LuCo3B2 (P6/mmm): calculated and measured properties

### Lattice constant a
| source | value | notes |
|---|---|---|
| optB86b-vdW | 4.909 Å | calculated |
| rev-vdW-DF2 | 4.913 Å | calculated |
| r2SCAN+D3 | 4.949 Å | calculated |
| optB88-vdW | 4.938 Å | calculated |
| r2SCAN meta-GGA | 4.934 Å | calculated |
| HSE06 hybrid DFT | 5.037 Å | calculated |
| RPBE | 4.985 Å | calculated |
| r2SCAN+D4 | 4.954 Å | calculated |
| r2SCANh | 5.002 Å | calculated |
| DFT (PBEsol) | 4.89 Å | calculated |
| DFT-LDA | 4.846 Å | calculated |
| DFT (PBE) | 4.948 Å | calculated |
| BLYP | 5.019 Å | calculated |
| PBE0 | 5.032 Å | calculated |
| experiment | 4.959 Å | diffraction |

### Volume
| source | value | notes |
|---|---|---|
| rev-vdW-DF2 | 10.49 Å³/atom | calculated |
| r2SCAN meta-GGA | 10.44 Å³/atom | calculated |
| HSE06 hybrid DFT | 10.9 Å³/atom | calculated |
| PBE0 | 10.72 Å³/atom | calculated |
| DFT (PBE) | 10.64 Å³/atom | calculated |
| SevenNet-0 (machine-learned potential) | 10.67 Å³/atom | calculated |
| optB86b-vdW | 10.48 Å³/atom | calculated |
| HSE06+D3 | 10.46 Å³/atom | calculated |
| DFT (PBEsol) | 10.28 Å³/atom | calculated |
| rVV10 | 10.79 Å³/atom | calculated |
| r2SCANh | 10.69 Å³/atom | calculated |
| CHGNet 0.3.0 (machine-learned potential) | 10.65 Å³/atom | calculated |
| r2SCAN+D4 | 10.35 Å³/atom | calculated |
| DFT-LDA | 10.03 Å³/atom | calculated |
| experiment | 10.77 Å³/atom | diffraction |